First-principles data

Formula & Space group & Case & measured & Theory & Index of refraction n at a wavelength of 589 nm accounting for electron-hole attraction \\
\hline
rhombohedral LaAlO3 & R-3c & +2.25% shear strain between [1-100] and [11-20] & unstrained LaAlO3 (R-3c): refractive index 2 (single crystal, at 611 nm) & G0W0+BSE & 2.122 \\
MgLiH$_3$ & #161 & strained +2.25% in shear between [11-20] and [1-100] & - & HSE06+BSE & 2.219 \\
SnZrRa$_2$O$_6$ & #225 & (001)-plane biaxial strain: +2%, cell clamped out of plane & - & HSE06+BSE & 2.217 \\
LuKO$_2$ & #194 & - & - & HSE06+BSE & 1.976 \\
La$_2$RbCsO$_4$ & #187 & under biaxial strain of +1.5% in the (0001) plane & - & HSE06+BSE & 2.059 \\
Al$_2$InSc$_3$N$_6$ & #164 & at the lattice parameters of Sc$_3$GaAl$_2$N$_6$ & - & HSE06+BSE & 2.809 \\
Al$_2$GaN$_3$ & #119 & - & Al2GaN3 (alloy, P63mc): refractive index 2.174 (film, in the basal plane, prism coupling at 632.8 nm) & HSE06+BSE & 2.290 \\
ordered Sr$_{0.5}$Ca$_{0.5}$O & #123 & - & - & G0W0+BSE & 2.012 \\
Mg2GeO4 & Fd-3m & +3% uniaxial strain along [001] & unstrained Mg2GeO4 (Fd-3m): refractive index 1.769 (powder, at 589 nm, grain immersion in white light) & G0W0+BSE & 1.766 \\
rhombohedral Al4C3 & R-3m & +0.75% biaxial strain in the (11-20) plane & unstrained Al4C3 (hexagonal, R-3m): refractive index 2.7 (at 589 nm) & HSE06+BSE & 2.889 \\
Y2AlGaO6 & P21/c & - & - & HSE06+BSE & 2.059 \\
AlAcLi$_2$Se$_3$S & #8 & - & - & HSE06+BSE & 2.631 \\
H$_3$OI & #160 & at the lattice parameters of H$_3$OBr & - & HSE06+BSE & 2.036 \\
ilmenite-type ZnGeO3 & R-3 & -2.4% biaxial strain in the (0001) plane & - & HSE06+BSE & 1.963 \\
zinc-blende MgSe & F-43m & +2.4% biaxial strain in the (111) plane & unstrained MgSe (halite type, Fm-3m): refractive index 2.48 (at 589 nm) & HSE06+BSE & 2.474 \\
ScLuO3 & P-6m2 & - & - & HSE06+BSE & 2.010 \\
CdAlSiN3 & P21 & - & - & HSE06+BSE & 2.287 \\
3C-SiC & - & under biaxial strain of +1% in the (110) plane & unstrained SiC (cubic, F-43m): refractive index 2.65 (at 589 nm) & HSE06+BSE & 2.760 \\
AlB$_3$N$_4$ & #115 & (001)-plane biaxial strain: +3.6%, cell clamped out of plane & - & HSE06+BSE & 2.181 \\
MgZnS2 & I-42d & - & - & HSE06+BSE & 2.349 \\
ZrO2 & P42/nmc & +4.5% shear strain between [100] and [001] & ZrO2 (tetragonal, P42/nmc): refractive index 2.05 (film, visible region, approximate) & HSE06+BSE & 2.336 \\
AlRbTe$_2$ & #140 & - & - & G0W0+BSE & 2.522 \\
AlN & #225 & - & AlN (wurtzite, P63mc): refractive index 2.1 (at 555 nm, 300 K) & G0W0+BSE & 2.372 \\
InAl2P3 & P3m1 & -0.5% biaxial strain in the (0001) plane & - & HSE06+BSE & 3.292 \\